Simulation summary

LDA gives rhombohedral CdHg₃S₂Te₂ [R3m, no. 160] a V/N of 29 Å^3/atom.
PBEsol predicts that CdIn2S4 [I4/m] has a V/N of 25 Å^3/atom. Experiment gives CdIn2S4 (Fd-3m) a volume of 22.48 Å³/atom (diffraction).
r2SCAN+D3(BJ)+SOC predicts that stannite Cu2CdSnSe4 [I-42m] (+3% uniaxial strain along [001]) has a V/N of 24 Å^3/atom. Experiment gives unstrained Cu2CdSnSe4 (I-42m) a volume of 24.26 Å³/atom (diffraction).
HSE06 gives rock-salt ScN [Fm-3m] a V/N of 11 Å^3/atom. Experiment gives ScN (Fm-3m) a volume of 10.94 Å³/atom (diffraction).
BEEF-vdW gives rhombohedral MgHfAs₂ (magnesium hafnium arsenide) [R3̄m, no. 166] a V/N of 21 Å^3/atom.
HSE06 predicts that tetragonal MgZnSn₂As₄ (magnesium zinc tin arsenide) [I4̄, no. 82] (under biaxial strain of -1% in the (100) plane) has a V/N of 26 Å^3/atom.
MACE-MPA-0+D3(BJ) (machine-learned potential) predicts that MgTe [P-3m1] has a V/N of 32 Å^3/atom. Experimentally, MgTe (P63mc) has a volume of 33.00 Å³/atom (diffraction).
r²SCAN predicts that trigonal GaB₂NP₂ [P3m1, no. 156] has a V/N of 12 Å^3/atom.
EAM (force field) gives orthorhombic Mg-Zr compound MgZr₃ [Pmm2, no. 25] a V/N of 22 Å^3/atom.
r²SCAN predicts that NaGeSb [P63mc] (-1% biaxial strain in the (0001) plane) has a V/N of 27 Å^3/atom.
PBEsol predicts that LiLuOS [P4/nmm] has a V/N of 15 Å^3/atom.
revTPSS predicts that hexagonal ruthenium monoboride (RuB) [P6̄m2, no. 187] has a V/N of 10 Å^3/atom.
optPBE-vdW gives monoclinic Hg₂Zn₂TeS₃ [Cm, no. 8] a V/N of 26 Å^3/atom.
r2SCAN+rVV10 predicts that trigonal GeInSbSe [P3m1, no. 156] has a V/N of 30 Å^3/atom.
r²SCAN predicts that rhombohedral HgZnSe₂ (mercury zinc selenide) [R3m, no. 160] has a V/N of 26 Å^3/atom.
PBEsol predicts that luzonite-type InGa₃As₄ has a V/N of 24 Å^3/atom.
PET-OMAD-S (machine-learned potential) predicts that tetragonal SnPbTe₂ (tin lead telluride) [P4/mmm, no. 123] has a V/N of 32 Å^3/atom.
SevenNet-l3i5 (machine-learned potential) gives BaCo2Si2 [I4/mmm] a V/N of 19 Å^3/atom.
MACE-MPA-0 (machine-learned potential) gives BaCaPdO4 [P2/m] a V/N of 17 Å^3/atom.
Stillinger-Weber (force field) gives rhombohedral Zn₂SSe [R3m, no. 160] a V/N of 21 Å^3/atom.
HSE12 predicts that tetragonal CaGe₂Zn₂ [I4/mmm, no. 139] has a V/N of 20 Å^3/atom. Experiment gives it a volume of 19.23 Å³/atom (diffraction).
rVV10 predicts that As2OS2 [Cmc21] has a V/N of 20 Å^3/atom.
r2SCAN+D3(BJ) gives CO2 [R-3c] (at 2 GPa) a V/N of 12 Å^3/atom. When CO2 (Pa-3) at ambient pressure is measured, the volume is 14.82 Å³/atom (150 K, diffraction).
PBEsol predicts that CsRb3Ca4As2Sb2 [I4mm] has a V/N of 37 Å^3/atom.
PET-MAD-S 1.6 (machine-learned potential) predicts that orthorhombic V-Pd compound VPd₂ [Immm, no. 71] (uniaxial strain ε = -1.6% along [001]) has a V/N of 14 Å^3/atom. In experiments on unstrained VPd2 (Immm), the volume is 14.18 Å³/atom (diffraction).
PBEsol gives monoclinic ZnHg₃Se₄ (zinc mercury selenide) [Cm, no. 8] a V/N of 27 Å^3/atom.
PBEsol predicts that tetragonal ZnAlBO₄ [I4̄, no. 82] (under biaxial strain of -0.8% in the (001) plane) has a V/N of 10 Å^3/atom.
MACE-MPA-0 (machine-learned potential) gives cubic Cs₂RbIrCl₆ (cesium rubidium iridium chloride) [Fm3̄m, no. 225] a V/N of 33 Å^3/atom.
HISS gives Mg4RhNi [I422] a V/N of 18 Å^3/atom.
SevenNet-l3i5 (machine-learned potential) predicts that orthorhombic Sn₃Si₂ (tin silicide) [Imm2, no. 44] (uniaxial strain ε = -1% along [010]) has a V/N of 29 Å^3/atom.
LDA gives AlTe [Fm-3m] a V/N of 24 Å^3/atom.
HSE06 gives cubic Sc-Ag-Zn-Al compound ScAgZnAl [F4̄3m, no. 216] a V/N of 17 Å^3/atom.